DFT results

Crystal & Symmetry & System & Method & Remark & Result & lab value \\
\hline
MoS$_{6}$Sn$_{2}$ & #12 & -3.6% biaxial strain in the (001) plane & HSE06 & - & largest on-site spin moment 1.694 Bohr magnetons & - \\
rhombohedral bismuth iron oxide & - & -3% biaxial strain in the (10-10) plane & MS2 & not the ground state & largest on-site spin moment 0.891 Bohr magnetons & unstrained BiFeO3 (R3c): ordered moment = 3.8 μB (for Fe, approximate) \\
Cs$_{2}$O$_{12}$SrV$_{4}$ & #123 & - & r2SCAN & - & largest on-site spin moment 0.000 Bohr magnetons & - \\
MoF3 & R-3c & - & PBE & - & largest on-site spin moment 2.345 Bohr magnetons & ordered moment = 3 μB (rhombohedral VF3 type, for Mo, approximate, neutron diffraction) \\
Br$_{3}$ClCr$_{2}$I$_{2}$ & - & 2D sheet, +0.5% biaxial strain in its plane & HSE06 & - & largest on-site spin moment 3.104 Bohr magnetons & - \\
CdCl2-type nickelous chloride & #166 & - & HSE06 & - & largest on-site spin moment 1.633 Bohr magnetons & ordered moment = 2.11 μB (CdCl2 type, for Ni) \\
As$_{4}$EuFe$_{4}$K & #123 & - & PBE+U & - & largest on-site spin moment 6.730 Bohr magnetons & - \\
MnNaO$_{4}$Ru & #95 & - & PBE+U & - & largest on-site spin moment 4.420 Bohr magnetons & - \\
VSn2S6 & P-3m1 & at 1 GPa & HSEsol & - & largest on-site spin moment 1.201 Bohr magnetons & - \\
As$_{3}$Ni$_{5}$Sr & #63 & - & PBE & - & largest on-site spin moment 0.000 Bohr magnetons & - \\
CdCl2-type CoCl2 & R-3m & -2.25% biaxial strain in the (0001) plane & HSE06 & - & largest on-site spin moment 2.658 Bohr magnetons & unstrained CoCl2 (rhombohedral, R-3m): ordered moment = 3.1 μB (for Co, neutron diffraction) \\
Hf$_{2}$O$_{8}$TiV & #8 & - & PBE & - & largest on-site spin moment 1.047 Bohr magnetons & - \\
EuPbTe2 & R-3m & +1.6% uniaxial strain along [0001] & PBE & - & largest on-site spin moment 6.640 Bohr magnetons; energy relative to the unstrained structure 0.900 meV per atom; tension-positive uniaxial stress 0.572 GPa & - \\
Ba$_{2}$LaO$_{6}$Ru & #148 & - & PBEsol & - & largest on-site spin moment 1.966 Bohr magnetons & Ba2LaO6Ru (P-1): ordered moment = 1.96 μB (powder, for Ru, neutron diffraction) \\
KRb3Ni2O4 & Amm2 & +2.4% biaxial strain in the (001) plane, other dimensions held & r2SCAN & - & largest on-site spin moment 1.282 Bohr magnetons & - \\
Bi₂FeAlO₆ & R3̄, rhombohedral & (0001) plane strained biaxially by -2% & PBEsol & - & largest on-site spin moment 3.942 Bohr magnetons & - \\